## RbB$_{3}$O$_{5}$ in P2$_{1}$2$_{1}$2$_{1}$, spin-paired calculation
r²SCAN+rVV10 results
heat of formation: -2.62 eV atom⁻¹

## Al3BO6 in Pmn21
r²SCAN+U results
heat of formation: -3.17 eV atom⁻¹

## SnIF in Pnma
r²SCAN+rVV10 results
heat of formation: -1.46 eV atom⁻¹

## B2O3 in Fdd2
r²SCAN results
cell volume per atom: 12.0 Å³ per atom
observed: B2O3 (P3121): volume 9.05 Å³/atom (diffraction)

## Ga$_{2}$TiBr$_{6}$ in P6$_{3}$mc
r²SCAN+D4 results
cell volume per atom: 30.5 Å³ per atom

## Ti5Te4 in I4/m
GGA-PBEsol results
net magnetic moment μ: 0.00 μ_B/atom

## Rh$_{2}$As in Pnma
r²SCAN results
cell volume per atom: 14.3 Å³ per atom

## Mn$_{3}$Co$_{5}$B$_{2}$ in P4/mbm
r²SCAN results
remark: the magnetic order is undecided
maximum local moment m$_{max}$: 3.37 μ_B
μ$_{0M}$: 1.43 T
magnitude of the spin polarisation of the Fermi-level density of states: 42 %
FM stabilisation energy against the most favourable competing order: 45 meV per magnetic atom

## Y3IrAl5 in P-62m
r²SCAN results
ρ: 5.34 g cm⁻³
decomposition energy ΔE$_{d}$ (compound minus competing phases): 18 meV/atom
cohesive energy: 4.89 eV atom⁻¹
total density of states (TDOS) at E$_{F}$: 0.35 per eV per atom

## KVO$_{3}$ in P2$_{1}$
G0W0 with the Bethe-Salpeter equation (from r²SCAN) results
energy of the lowest-lying direct excitonic state at the G₀W₀+BSE level: 3.36 eV
calculated binding energy of the exciton associated with the optical gap: 1.99 eV

## WBe2C2 in P63/mmc
r²SCAN+rVV10 results
cell volume per atom: 8.1 Å³ per atom

## PrRe$_{2}$Os$_{2}$B$_{4}$ in P-4
GGA-PBE results
cell volume per atom: 13.1 Å³ per atom